Crystal  Symmetry  Case  Theory  Remark  Computed energy gap [eV]  lab value
Na3HF2  No. 71  +1.6% [001] uniaxial strain, lateral dimensions fixed  DFT-HSE06  -  5.74  -
Rb3KNa4S4  I4mm  -  DSH  -  4.70  -
HfNbC2  No. 166  (11-20)-plane biaxial strain: +3%  HSEsol  -  0.00  -
W2InGaO8  No. 44  -  HISS  doubtful: the run may have ended in a false, metastable or unconverged electronic or spin state  0.00  -
FeAl  Imma  +3% biaxial strain in the (001) plane  MS-PBEl  doubtful: it relaxed to a cell whose proportions differ from the given one's by over 8%  0.00  unstrained FeAl (Pm-3m): band gap 0 eV (metallic, no gap)
Ti5V3  No. 123  -  DFT-HSE06  -  0.00  -
SrSO4  I41/amd  on the lattice of CaSO4  DFT-HSE06  -  8.59  -
alpha-SnS  Pnma  +3% biaxial strain in the (100) plane  DD-RSH-CAM  doubtful: the result may owe much to the strain of another method's geometry  1.62  unstrained SnS (orthorhombic, Pnma): band gap 1.11 eV (single crystal, 77 K, indirect, optical absorption)
InGa5Sb6  R3  +2% biaxial strain in the (0001) plane, other dimensions held  rMS-RPBEl  -  0.00  -
CdZn4O5  R3m  -  DFT-r2SCAN  -  0.59  -
lithium indium telluride  No. 164  under an applied pressure of 4 GPa  DFT-r2SCAN  -  0.46  LiInTe2 (chalcopyrite, I-42d) at ambient pressure: band gap 1.46 eV
Hg2ZnSeTe2  No. 44  under an applied pressure of 1.5 GPa  AM05  -  0.00  -
Sr2Sb2O2S3  C2/m  +1.2% biaxial strain in the (001) plane  GW (G0W0@r2SCAN)  -  1.89  unstrained Sr2Sb2O2S3 (P21/c): band gap 2.44 eV (powder, diffuse reflectance)
rock salt magnesium selenide  -  uniaxial [111] strain of -3%  EV93  -  1.90  unstrained MgSe (zincblende, F-43m): band gap 4.0 eV
Cs2AgNbSe4  No. 70  -  DFT-r2SCAN  -  2.12  -
Sn4SiGe3  Cm  +0.5% uniaxial strain along [001]  DFT-PBEsol  -  0.00  -
tetragonal scheelite bismuth vanadate  -  -  DFT-HSE06  -  3.29  -
BaSrFe2S6  No. 225  -  DFT-HSE06  -  0.00  -
MgGaTlSe2Te2  No. 5  -  AM05  -  0.35  -
Ru2Cu3  No. 139  -  PBEsol+DMFT  -  0.00  -
BaCu2SiSe2Te2  No. 5  -  HSE12s  -  1.91  -
Li2MgZnH6  No. 146  -  GW (G0W0@PBE)  -  3.98  -
TaZnAg  No. 129  -  DFT-HSE06  -  0.00  -
NaLi2LaP2  P-3m1  -  DFT-PBEsol  -  0.70  -